Simulation summary

When Tl2Hg3Te4 (C2/c) is calculated with rev-vdW-DF2, the cell length a is 12.787 angstrom, the cell length b is 7.510 angstrom, the cell length c is 13.860 angstrom and the β angle is 118.02 degrees.
When Mg7Si4O14(OH)2 (C2, no. 5) is calculated with BEEF-vdW, the isotropic shear modulus is 84.2 GPa, the isotropic Young's modulus is 207 GPa and the isotropic transverse contraction ratio is 0.231.
We ran optB88-vdW on FeSi-type chromium monosilicide and found that its cell length a is 4.603 angstrom. In experiments on it, a = 4.629 Å (cubic B20, X-ray diffraction).
We ran PBE+U on perovskite potassium cobalt fluoride and found that its cell volume per atom is 14.2 A^3/atom. When it is measured, the volume is 13.49 Å³/atom (diffraction).
When RbCu2VS4 (Ama2, no. 40) is calculated with r2SCAN+D3, the theoretical band gap is 1.27 eV. Measurements on it find a band gap of 1.45 eV (optical measurement).
We ran rev-vdW-DF2 on HfPtSn (F-43m) and found that its cell volume per atom is 21.3 A^3/atom. As measured, it has a volume of 20.94 Å³/atom (diffraction).
We ran r2SCAN0 on aluminum chloride (C2/m, no. 12) and found that its E_f is -1.82 eV atom⁻¹. As measured, it has a formation enthalpy of -166.2 kcal/mol (298 K).
When Th2Se5 (Pbcn) is calculated with r2SCAN-L, the cell length a is 8.037 angstrom, the cell length b is 10.726 angstrom and the cell length c is 8.044 angstrom. Experimentally, Th2Se5 (Pbcn) has a = 7.922, b = 10.716, c = 7.938 Å (diffraction, on the paper's own axes).
We ran PBE+D3 on Nd4InSbS9 (P43212) and found that its cell volume per atom is 23.5 A^3/atom. In the lab, Nd4InSbS9 (P43212) shows a volume of 23.53 Å³/atom (293 K, diffraction).
We ran BLYP on wolframite-type manganese molybdate and found that its optical permittivity ε_opt is 11.8.
We ran PBE+D3 on cubic strontium chloride and found that its isotropic shear modulus is 14.4 GPa, its isotropic Young's modulus is 38.1 GPa, its isotropic transverse contraction ratio is 0.327, its C11 is 71.4 GPa, its C12 is 19.3 GPa and its C13 is 19.3 GPa. In experiments on SrCl2 (Fm-3m), the shear modulus is 14.41 GPa (fluorite, 298 K, Hill average of single-crystal constants, Brillouin scattering elastic constants), the Poisson's ratio is 0.292, the C11 is 70.2 GPa (195 K, ultrasonic pulse echo) and the C12 is 16.4 GPa (195 K, ultrasonic pulse echo).
We ran GGA-PBEsol on tetragonal calcium tungstate (using the r²SCAN-relaxed structure) (remark: on the structure from r²SCAN) and found that its optical permittivity ε_opt is 3.86. Measurements on CaWO4 (I41/a) find an electronic permittivity of 3.4 (in the basal plane).
We ran PBE+D3 on chalcopyrite CdGeP2 (I-42d) and found that its cell volume per atom is 22.2 A^3/atom. As measured, CdGeP2 (I-42d) has a volume of 22.15 Å³/atom (diffraction).
We ran SCAN on magnesium indium sulfide (Imma, no. 74) and found that its E_f is -1.03 eV atom⁻¹.
We ran r2SCAN0 on BaCuTeF (P4/nmm, no. 129) and found that its theoretical minimum vertical gap between the valence and conduction bands is 2.87 eV. Measurements on it find a band gap of 2.3 eV.
We ran revPBE+D3 on chalcopyrite copper aluminum disulfide and found that its cell length a is 5.239 angstrom and its cell length c is 10.377 angstrom. Experimentally, CuAlS2 (I-42d) has a = 5.31, c = 10.42 Å (experimental value quoted from Hahn et al.).
We ran r²SCAN on rock-salt SrO (Fm-3m) (remark: without LO-TO splitting) and found that its maximum zone-center phonon frequency (no LO-TO splitting) is 214 cm^-1. As measured, it has a highest zone-centre phonon of 224 cm⁻¹.
When hexagonal indium nitride is calculated with r²SCAN, the E_f is -0.08 eV atom⁻¹. In the lab, it shows a formation enthalpy of -0.09 eV/atom.
When CaTi2O4-type magnesium chromite is calculated with vdW-DF3-opt2, the cell volume per atom is 9.3 A^3/atom. In experiments on MgCr2O4 (Fd-3m), the volume is 10.33 Å³/atom (diffraction).
We ran revPBE+D3 on Be (P63/mmc) (remark: the same as without the splitting, since it has no polar mode) and found that its highest Γ-point phonon frequency including LO-TO splitting is 807 cm^-1.
When Ni3(BO3)2 (Pnnm) is calculated with PBE+U, the theoretical minimum vertical gap between the valence and conduction bands is 3.72 eV.
We ran RPBE on AgVO2(IO3)2 (Pccn, no. 56) (remark: it relaxed far from the starting structure) and found that its E_f is -0.70 eV atom⁻¹.
We ran AM05 on triclinic copper tungstate (P-1, no. 2) and found that its cell length a is 4.785 angstrom, its cell length b is 4.880 angstrom, its cell length c is 5.984 angstrom, its unit-cell parameter α is 86.64 degrees, its β angle is 79.85 degrees and its unit-cell parameter γ is 85.55 degrees. As measured, CuWO4 (P-1) has a = 4.709, b = 5.845, c = 4.884 Å (triclinic cuproscheelite, powder x-ray diffraction, on the paper's own axes).
We ran B3LYP on dolomite (calcium magnesium carbonate) and found that its theoretical minimum vertical gap between the valence and conduction bands is 7.91 eV.
We ran HSE on barium chromate(V) (R-3m, no. 166) (r2SCAN+U relaxed structure) (remark: on the structure from r²SCAN+U, of the electrons alone, at long wavelengths) and found that its RI is 1.93 and its birefringence magnitude is 0.0129.
We ran DFT-LDA on Heusler Co2MnSi (Fm-3m) and found that its E_f is -0.41 eV atom⁻¹. Experiment gives Co2MnSi (Fm-3m) a formation enthalpy of -169.6 kJ/mol (powder, 298 K, high-temperature direct synthesis calorimetry).
When thallium(I) sulfide (R3, no. 146) is calculated with r²SCAN, the cell length a is 12.345 angstrom and the cell length c is 18.774 angstrom. In the lab, it shows a = 12.12, c = 18.175 Å (carlinite).
We ran HSE06, corrected for spin-orbit coupling on ZrIrSn (P-62c, no. 190) and found that its E_f is -0.93 eV atom⁻¹.
When sigma-Ta2Al is calculated with vdW-DF2, the cell volume per atom is 17.9 A^3/atom.
We ran revPBE on rock-salt TiC (Fm-3m) and found that its bulk modulus B is 243 GPa. In experiments on it, the bulk modulus is 242 GPa (NaCl structure, from elastic constants).
We ran DFT-LDA on β-lithium gallate (remark: of the electrons alone, at long wavelengths) and found that its RI is 1.83 and its birefringence magnitude is 0.0351. Experimentally, it has a refractive index of 1.7534 (single crystal, at 470 nm, least principal value).
We ran DFT-LDA on La4FeSb2Se10 (Pbcm, no. 57) and found that its m_spin(Fe) is 2.81 Bohr magnetons.